Calculations on Ge substituting for As (next to 4 Ga) in Ga3AlAs4 (Amm2) (4.17% Ge) with PBE+D3(BJ) yield a theoretical widest gap near the Fermi level of 0.775 eV and a theoretical gap between filled and empty levels of 0.000 eV. In experiments on Ga0.75Al0.25As (alloy, F-43m), the band gap is 1.81 eV (film, 300 K, direct, reflectivity).
Calculations on N substituting for O (site 2 of 3) in In2Si2O7 (C2/m) (14.3% N) with LDA yield a theoretical widest gap near the Fermi level of 1.717 eV and a theoretical gap between filled and empty levels of 0.185 eV.
With HSE06, we obtain for molybdenum substituting for vanadium (Mo_V) in Na3VO4 (sodium orthovanadate) (I-42m, #121) (+2.4% biaxial strain in the (001) plane, 1/4 doping) a theoretical widest gap near the Fermi level of 3.473 eV, a theoretical gap between filled and empty levels of 1.897 eV, a net spin moment of the cell of 1 μB and a largest spin moment on one atom of 0.388 μB.
With HSE06@PBE, we obtain for ordered Hf0.25Zr0.75O2 (Pmm2, #25) a theoretical widest gap near the Fermi level of 6.179 eV and a theoretical gap between filled and empty levels of 6.179 eV.
With PBE0@PBE, we obtain for alpha-silver gallium oxide a theoretical widest gap near the Fermi level of 2.602 eV and a theoretical gap between filled and empty levels of 2.602 eV. Experimentally, it has an optical gap of 2.4 eV (powder, optical onset).
With HSE06@PBE, we obtain for Al5GaN6 (P31m, #157) a theoretical widest gap near the Fermi level of 4.947 eV and a theoretical gap between filled and empty levels of 4.947 eV.
With HSE06@PBE, we obtain for a neutral Ge-on-Si antisite (site 2 of 5) in Ge9Si5 (Cm) (42-atom cell) (remark: doubtful: the k-points may have missed a band edge, or a crossing of bands) a theoretical widest gap near the Fermi level of 1.053 eV and a theoretical gap between filled and empty levels of 1.053 eV.
Calculations on ZnS (zinc sulfide) (Cm, #8) with HSE06@PBE yield a theoretical widest gap near the Fermi level of 3.351 eV and a theoretical gap between filled and empty levels of 3.351 eV. Measurements on ZnS (zinc blende, F-43m) find a band gap of 3.68 eV (direct, bulk).
Calculations on tin substituting for lead (Sn_Pb) in α-lead(II) oxide (P4/nmm, #129) (on 1 of 16 sublattice sites) with HSE06@PBE yield a theoretical widest gap near the Fermi level of 1.843 eV and a theoretical gap between filled and empty levels of 1.843 eV. In experiments on undoped PbO (litharge (α, tetragonal), P4/nmm), the band gap is 1.9 eV.
With r2SCANh, we obtain for TiSnS3Se (P3m1) a theoretical widest gap near the Fermi level of 0.614 eV and a theoretical gap between filled and empty levels of 0.614 eV.
With mBJ, we obtain for antimony substituting for lead (Sb_Pb) in PbF2 (lead fluoride) (Fm-3m, #225) (on 1 of 8 sublattice sites) (remark: doubtful) a theoretical widest gap near the Fermi level of 3.344 eV. Measurements on undoped PbF2 (Fm-3m) find a band gap of 5.84 eV (298 K, reflectance).
With r2SCAN+D3(BJ), we obtain for tin substituting for silicon (Sn_Si) in orthorhombic silicon disulfide (on 1 of 16 sublattice sites) a theoretical widest gap near the Fermi level of 2.789 eV and a theoretical gap between filled and empty levels of 2.789 eV.
With HSE06@PBE, we obtain for neutral selenium on the sulfur site (Se_S) in ordered CdS0.5Se0.5 (R3m, #160) (28-atom simulation cell) a theoretical widest gap near the Fermi level of 1.407 eV and a theoretical gap between filled and empty levels of 1.407 eV.
With HSE06@PBE, we obtain for Sb2SSeTe (R3m) a theoretical widest gap near the Fermi level of 0.280 eV and a theoretical gap between filled and empty levels of 0.280 eV.
With PBE, we obtain for nitrogen substituting for oxygen (N_O) (next to 1 Hf and 1 Zr) in Ba2HfO6Zr (P4/mmm, #123) (x_N = 8.33%) a theoretical widest gap near the Fermi level of 2.216 eV and a theoretical gap between filled and empty levels of 0.000 eV.
Calculations on Cd2Ga3InO8 (R-3m, #166) with PBE0 yield a theoretical widest gap near the Fermi level of 3.507 eV and a theoretical gap between filled and empty levels of 3.507 eV.